compound, symmetry, system, method, volume [Å³ per atom], experimental value
SbTe2Se6, "C2/m, No. 12", -, r²SCAN+rVV10, 27.4, -
Ba4PtTi3O12, "R-3m, No. 166", -, DFT (PBEsol), 13.3, -
Sc4CuS2, R-3m, -, r2SCAN meta-GGA, 19.3, -
Ti3Zn, "P6_3/mmc, No. 194", non-spin-polarized, r2SCAN meta-GGA, 16.1, -
CuCrP2Se6, C2, -, r²SCAN+rVV10, 22.2, -
beta-calcium orthosilicate, "P2_1/c, No. 14", -, r2SCAN meta-GGA, 12.3, volume 12.32 Å³/atom (diffraction)
BiMn2O6, "P-31m, No. 162", -, r2SCAN meta-GGA, 11.1, -
half-Heusler TiPtSn, -, -, r²SCAN+rVV10, 19.6, volume 19.48 Å³/atom (diffraction)
Zr3TiCu2, P4mm, -, r2SCAN meta-GGA, 18.2, -
TlTmS2, "R-3m, No. 166", -, r²SCAN+rVV10, 24.9, -
Ti2Nb5Mo4, "C2/m, No. 12", -, r2SCAN meta-GGA, 16.8, -
CuAl35As36, P-3m1, -, DFT (PBEsol), 17.9, -